{"formula": "B1 LiCl", "xc": "RPBE", "isotropic shear modulus [GPa]": 16.5, "isotropic Young's modulus [GPa]": 41.2, "isotropic Poisson's ratio": 0.249, "elastic constant C11 [GPa]": 40.3, "elastic constant C12 [GPa]": 20.9, "elastic constant C13 [GPa]": 20.9, "experiment": "shear modulus 19.26 GPa (rock salt, 295 K, Hill average of single-crystal constants, ultrasonic pulse), Young's modulus 47.97 GPa (NaCl structure, polycrystal, 298 K, Voigt-Reuss-Hill average of single-crystal constants, from single-crystal elastic constants), Poisson's ratio 0.245 (298 K), C11 49.4 GPa (single crystal, 300 K), C12 22.7 GPa (NaCl structure, single crystal, 4.2 K, adiabatic)"}
{"formula": "δ-HfN", "xc": "LAK", "isotropic shear modulus [GPa]": 160, "isotropic Young's modulus [GPa]": 403, "isotropic Poisson's ratio": 0.259, "elastic constant C11 [GPa]": 601, "elastic constant C12 [GPa]": 119, "elastic constant C13 [GPa]": 119, "experiment": "shear modulus 202 GPa (cubic), Young's modulus 420 GPa (ceramic, 298 K, 5% porosity), Poisson's ratio 0.25 (cubic), C11 679 GPa (rock salt), C12 119 GPa (295 K, neutron scattering)"}
{"formula": "andradite (Ca3Fe2Si3O12)", "xc": "r²SCAN", "isotropic shear modulus [GPa]": 86.9, "isotropic Young's modulus [GPa]": 220, "isotropic Poisson's ratio": 0.263, "elastic constant C11 [GPa]": 282, "elastic constant C12 [GPa]": 90.8, "elastic constant C13 [GPa]": 90.8, "experiment": "shear modulus 90 GPa (andradite garnet), C11 289 GPa (andradite, garnet, single crystal, 298 K, 96 mol% andradite), C12 92 GPa (andradite, garnet, single crystal, 298 K, 96 mol% andradite)"}
{"formula": "CrAs", "sg": "Pnma", "xc": "vdW-DF3-opt2", "isotropic shear modulus [GPa]": 74.3, "isotropic Young's modulus [GPa]": 177, "isotropic Poisson's ratio": 0.192, "elastic constant C11 [GPa]": 185, "elastic constant C12 [GPa]": 69.8, "elastic constant C13 [GPa]": 65.0}
{"formula": "rock-salt CaTe", "sg": "Fm-3m", "xc": "BEEF-vdW", "isotropic shear modulus [GPa]": 23.0, "isotropic Young's modulus [GPa]": 56.5, "isotropic Poisson's ratio": 0.229, "elastic constant C11 [GPa]": 75.8, "elastic constant C12 [GPa]": 14.2, "elastic constant C13 [GPa]": 14.2}
{"formula": "CsCl-type RuAl", "xc": "GGA-PBEsol", "isotropic shear modulus [GPa]": 115, "isotropic Young's modulus [GPa]": 293, "isotropic Poisson's ratio": 0.279, "elastic constant C11 [GPa]": 340, "elastic constant C12 [GPa]": 162, "elastic constant C13 [GPa]": 162, "experiment": "shear modulus 106 GPa (polycrystal, experimental column of Table 8), Young's modulus 271 GPa (polycrystal, experimental column of Table 8), Poisson's ratio 0.28 (polycrystal, experimental column of Table 8)"}
{"formula": "scheelite-type PbMoO4", "xc": "PBE0", "isotropic shear modulus [GPa]": 23.8, "isotropic Young's modulus [GPa]": 64.3, "isotropic Poisson's ratio": 0.349, "elastic constant C11 [GPa]": 105, "elastic constant C12 [GPa]": 66.3, "elastic constant C13 [GPa]": 51.6, "experiment": "shear modulus 24.45 GPa (298 K, Hill average from single-crystal elastic constants, ultrasonic pulse), Young's modulus 66 GPa, Poisson's ratio 0.342 (298 K, Hill average from single-crystal elastic constants, ultrasonic pulse), C11 109 GPa (ultrasound velocities), C12 68 GPa (ultrasound velocities), C13 51 GPa (wulfenite, single crystal, 298 K)"}
{"formula": "wolframite-type MgWO4", "sg": "P2/c", "xc": "r2SCAN+D3", "isotropic shear modulus [GPa]": 70.3, "isotropic Young's modulus [GPa]": 183, "isotropic Poisson's ratio": 0.302, "elastic constant C11 [GPa]": 237, "elastic constant C12 [GPa]": 107, "elastic constant C13 [GPa]": 107}